Calculated properties

When GaInCa₆O₂ [Fm3̄m, #225] (under 1 GPa pressure) is calculated with PBEsol+D3(BJ), the V/N is 20.7 Å3/atom.
When CdMg₂CaO₄ [Cmmm, #65] is calculated with MACE-MPA-0 (machine-learned potential), the V/N is 12.0 Å3/atom.
We ran HSE06 on Bi₃Sn₂Zn₂As [C2, #5] and found that its V/N is 32.2 Å3/atom.
We ran HSE03 on Sn₅S₂Se₂Te [R3m, #160] (-1.2% (101̄0) biaxial strain) (remark: doubtful: the cell's symmetry or starting geometry may have kept it from a lower structure) and found that its V/N is 27.0 Å3/atom.
When HfSnPt2Se8 [P2/m] (+2.4% uniaxial strain along [100]) is calculated with rVV10, the V/N is 24.5 Å3/atom.
When In₂Ni [P4/mmm, #123] is calculated with PBEsol, the V/N is 19.2 Å3/atom.
We ran r2SCAN on SnSrRb₂Te₄ [I4̄2m, #121] and found that its V/N is 39.8 Å3/atom.
We ran r2SCAN on hexagonal yttrium oxide [P3̄m1, #164] and found that its V/N is 13.5 Å3/atom. When Y2O3 (Ia-3) is measured, the volume is 14.91 Å³/atom (diffraction).
We ran PBEsol on Cs₂GeS₃ [C2/m, #12] and found that its V/N is 33.3 Å3/atom.
When HgCaO₂ [P6₃/mmc, #194] is calculated with MS0, the V/N is 17.7 Å3/atom.
We ran r2SCAN on D019 GaFe₃ (-1.6% (101̄0) biaxial strain) and found that its V/N is 12.1 Å3/atom. As measured, unstrained GaFe3 (Pm-3m) has a volume of 12.45 Å³/atom (diffraction).
When Al5N2As3 [R3m] (at 3 GPa) is calculated with HSE03, the V/N is 16.9 Å3/atom.